Formula; Symmetry; System; Theory; Remark; Result; measured
orthorhombic HgCdCu4Cl8; Amm2; -; ωB97X; -; calculated bandgap energy 6.8 eV; -
rhombohedral Co3RuTa2; R-3m; -; PET-OMat-S (machine-learned potential); without LO-TO splitting; highest phonon wavenumber at q = 0 (without LO–TO splitting) 349 cm^-1; -
Ba3Sc4O9; R3; on the lattice of Sr3Sc4O9; HLE16; -; calculated smallest valence-to-conduction band gap at the same k-point 3.979 eV; -
Ta2Te3; C2/m; +1% biaxial strain in the (001) plane, other dimensions held; r2SCAN+D3(BJ); -; "electronic DOS in a window of about ±0.2 eV centered on the Fermi energy 0.314 states/eV per atom; energy relative to the unstrained structure 1.769 meV per atom; average in-plane stress (σ_xx + σ_yy)/2 (tensile > 0) 1.109 GPa"; -
rhombohedral tin monophosphide; R-3m; -; r2SCAN+D3(BJ); -; bulk elastic modulus 37 GPa; -
CsH; Pm-3m; +1% biaxial strain in the (111) plane; vdW-DF-C09; -; average volume per atom 26 Å³ per atom; unstrained CsH (Fm-3m): volume = 32.40 Å³/atom (diffraction)
monoclinic Cu5Ni2Ru; C2/m; -; SCAN; doubtful: the cells may be in different spin or electronic states, so their differences needn't come from the stated change; electronic DOS in a window of about ±0.2 eV centered on the Fermi energy 0.618 states/eV per atom; -
rhombohedral SnIn2AgAu2; R3m; -2.4% (0001) biaxial strain; PET-MAD-S 1.6 (machine-learned potential); -; "energy relative to the unstrained structure 6.873 meV per atom; average in-plane stress (σ_xx + σ_yy)/2 (tensile > 0) -1.992 GPa"; -